Formula  Symmetry  Case  Theory  Remark  Result  measured
Be5Cu  F-43m, cubic  -  DFT (PBEsol)  -  E_form -0.1 eV/atom  -
LaZnGa  P6_3/mmc, hexagonal  -  PET-OMat-S (machine-learned potential)  -  E_form -0.5 eV/atom  -
Nb2Co2NiAl  P2/m, monoclinic  -  SevenNet-l3i5 (machine-learned potential)  -  V/N 13 Å³/atom  -
L12 Pt3Ni  -  sheared by +2.25% between the [110] and [001] axes  DFT (PBEsol)  doubtful  spin polarisation of the electronic states near the Fermi level -44.05 %; E_strained − E_unstrained 2.645 meV per atom  -
SiGe5N8  Cc, monoclinic  -  r2SCAN meta-GGA  -  mean bond length at the Si site for 4-fold coordination 1.741 angstrom; mean bond length at the Ge site for 4-fold coordination 1.838 angstrom  -
Sn2TiS3Se3  P3m1, trigonal  -  HSE06+D3(BJ)  -  V/N 22 Å³/atom  -
rutile-type zirconium dioxide  P4_2/mnm, tetragonal  under 2 GPa pressure  rigid-ion Morse (force field)  without LO-TO splitting  highest phonon wavenumber at q = 0 (without LO–TO splitting) 942 1/cm  ZrO2 (monoclinic, P21/c) at ambient pressure: highest zone-centre phonon = 757 cm⁻¹ (highest Raman-active mode, Raman spectroscopy)
Nb5W3  P4/mmm  -  HSE06 hybrid DFT  -  E_form 0.0 eV/atom  -
ScGaAl2N4  Cmmm  -  r2SCAN+rVV10  -  E_form -1.3 eV/atom  -
MnCuAl  P4/nmm, tetragonal  -  MACE-MPA-0 (machine-learned potential)  -  minimum optical phonon frequency ω_min at the Γ point (imaginary modes negative) 122.3 1/cm  -
KInS2  I-4m2  -  PET-OMat-S+D3(BJ) (machine-learned potential)  -  compression modulus 35 GPa  -
chromium ditelluride (CrTe2)  Cmcm, orthorhombic  -  HSE06 hybrid DFT  -  computed band gap 0.0 eV  -
Sc2HfO5  C2/c, monoclinic  same cell size and shape as Lu2HfO5  r2SCAN meta-GGA  -  total (electronic + ionic) dielectric constant 28  -
HfNiP  P-6m2  -  HSE06 hybrid DFT  doubtful: it includes the strain energy of another functional's geometry  E_form -1.2 eV/atom  -
V2TiSiC4  P3m1, trigonal  same cell size and shape as Ta2TiSiC4  PET-OMAD-S (machine-learned potential)  without LO-TO splitting  highest phonon wavenumber at q = 0 (without LO–TO splitting) 637 1/cm  -
EuY2O4I  P4/mmm, tetragonal  -  r2SCAN meta-GGA  -  compression modulus 65 GPa  -
AGSe (AgGaSe2)  R-3m, rhombohedral  -  HSE06 hybrid DFT  -  V/N 20 Å³/atom  AgGaSe2 (I-42d): volume = 24.26 Å³/atom (diffraction)
SiN2  Pa-3  +1% uniaxial strain along [110]  DFT (PBEsol)  -  total (electronic + ionic) dielectric constant 11  -
CsCl-type rhodium aluminide  -  -  DFT-LDA  -  D(E) averaged from about 0.2 eV below to about 0.2 eV above EF 0.267 states/eV per atom; average Fermi velocity 5.008 10⁵ m/s  -
LiBaAgVSe4  I-4, tetragonal  -  DFT (PBEsol)  -  V/N 25 Å³/atom  -
Ni5AuSn6  R-3  at 4 GPa  DFT-LDA  -  D(E) averaged from about 0.4 eV below to about 0.4 eV above EF 0.451 states/eV per atom  -
SrMgPCl  P3m1  -  DFT (PBEsol)  -  elastic stiffness constant C13 27.51 GPa; elastic stiffness constant C33 74.65 GPa; elastic stiffness constant C44 14.52 GPa; VRH Poisson's ratio 0.294; polycrystalline longitudinal sound velocity 5.113 km/s; polycrystalline shear wave velocity 2.763 km/s  -
MgZnO2  P-4m2  -1% biaxial strain in the (001) plane  rigid-ion Morse (force field)  -  E_strained − E_unstrained 0.548 meV per atom; mean in-plane normal stress in the tension-positive convention -0.760 GPa  -
CuC4N2H4Cl2  C2/m, monoclinic  under 3 GPa pressure  MACE-MPA-0+D3(BJ) (machine-learned potential)  without LO-TO splitting  highest phonon wavenumber at q = 0 (without LO–TO splitting) 3177 1/cm  -
MgZnSn2As4  I-4, tetragonal  -  r2SCAN meta-GGA  -  minimum optical phonon frequency ω_min at the Γ point (imaginary modes negative) 65.30 1/cm; mean phonon thermal conductivity κph at a temperature of 300 K 12.51 W m⁻¹ K⁻¹; lattice contribution to the thermal conductivity normal to the c axis at 300 K 12.18 W m⁻¹ K⁻¹; direction-averaged lattice contribution to the thermal conductivity at 300 K with every element isotopically pure 12.82 W m⁻¹ K⁻¹  -
SrGeO2  Pmmn, orthorhombic  -  DFT (PBEsol)  -  V/N 19 Å³/atom  -
SiSSe  I2_12_12_1, orthorhombic  -  r2SCAN meta-GGA  -  V/N 24 Å³/atom  -
RaIn2Br6  R3, rhombohedral  -  rVV10  -  arithmetic mean of the Voigt and Reuss shear moduli 2.94 GPa; polycrystalline Young's modulus (Hill) 8.02 GPa; elastic stiffness constant C11 14.79 GPa; elastic stiffness constant C12 7.05 GPa; elastic stiffness constant C13 6.49 GPa  -
GaAl3P2Bi2  R3m, rhombohedral  +0.75% (0001) biaxial strain  DFT (PBEsol)  -  E_strained − E_unstrained 1.069 meV per atom; mean in-plane normal stress in the tension-positive convention 0.883 GPa  -
ScPtPdIn  F-43m, cubic  -  HSE06 hybrid DFT  -  V/N 17 Å³/atom  -
Cu3Al  I4/mmm, tetragonal  -  r2SCAN-L  -  V/N 12 Å³/atom  -
Mg2CdO3  P-3m1  at 4 GPa  r2SCAN meta-GGA  without LO-TO splitting  highest phonon wavenumber at q = 0 (without LO–TO splitting) 620 1/cm  -